Within LDA, tetragonal MgZn2S2Se in I-4m2, tetragonal is found to have a volume per atom of 20.8 Å³/atom.
Within MACE-MPA-0+D3(BJ) (machine-learned potential), Y3Sc2InN6 in C2/m (+3.6% uniaxial strain along [010]) is found to have a volume per atom of 13.4 Å³/atom.
Within PET-OMAD-S (machine-learned potential), tetragonal InAlPBi in P-4m2, tetragonal is found to have a volume per atom of 28.2 Å³/atom.
orthorhombic Ti3VNiZn in Imm2, orthorhombic was studied in LDA, where its near-Fermi-level density of states (DOS, window half-width ≈ 0.4 eV) equals 1.054 states/eV per atom.
orthorhombic CrB4 in Immm, orthorhombic (-0.8% uniaxial strain along [100]) was studied in LDA, where its volume per atom equals 7.1 Å³/atom. Measurements on unstrained CrB4 (Immm) find a volume of 7.48 Å³/atom (293 K, diffraction).
cubic Gd3ScO in Pm-3m, cubic (at 6 GPa) was studied in WC (remark: not the ground state), where its near-Fermi-level density of states (DOS, window half-width ≈ 0.2 eV) equals 0.875 states/eV per atom, its electron spin polarization in an energy window around EF equals -27.22 % and its highest spin moment of any atom equals 6.970 μ_B.
Within PBEsol on HSE06 bands+SOC, orthorhombic ordered Si0.5Ge0.25Sn0.25 in Fmm2, orthorhombic (at 3 GPa) (remark: doubtful) is found to have an electron mobility (directional average, 300 K) of 2868 cm² V⁻¹ s⁻¹.
AlB2 in P6/mmm (+0.5% uniaxial strain along [0001]) was studied in r2SCAN, where its average transverse strain equals 0.006 %.
Within PBEsol, orthorhombic B2NP in Pmc21, orthorhombic (+2.4% biaxial strain in the (001) plane) is found to have a frequency of the lowest Γ-point optical mode (negative values denote imaginary frequencies) of 241.6 cm-1, an orientation-averaged phonon thermal conductivity at 300 K of 74.66 W/m-K and a κl,avg (300 K, no isotope scattering) of 79.12 W/m-K.
Within rev-vdW-DF2, Nb2Cr3Mo in R-3m (-1% biaxial strain in the (0001) plane) is found to have a near-Fermi-level density of states (DOS, window half-width ≈ 0.2 eV) of 1.210 states/eV per atom.
Within r2SCAN, orthorhombic CaMgPd2O6 in Amm2, orthorhombic is found to have a frequency of the lowest Γ-point optical mode (negative values denote imaginary frequencies) of 121.7 cm-1.
Within r2SCAN, zinc-blende ZnSe in F-43m (+1.5% uniaxial strain along [110]) is found to have a computed band gap of 1.80 eV. As measured, unstrained ZnSe (F-43m) has a band gap of 2.8 eV (bulk).